Q: What does EAM (force field) give for hcp Ti?
A: The volume is 17.9 Å³ per atom.
Experimentally, it has a volume of 17.66 Å³/atom (diffraction).

Task: estimate the PBEsol result for Pb$_{3}$CdSe$_{2}$S$_{2}$ in R$\bar{3}$m, rhombohedral (SL with (m, n) = (4, 4)).
Answer: formation energy -0.52 eV per atom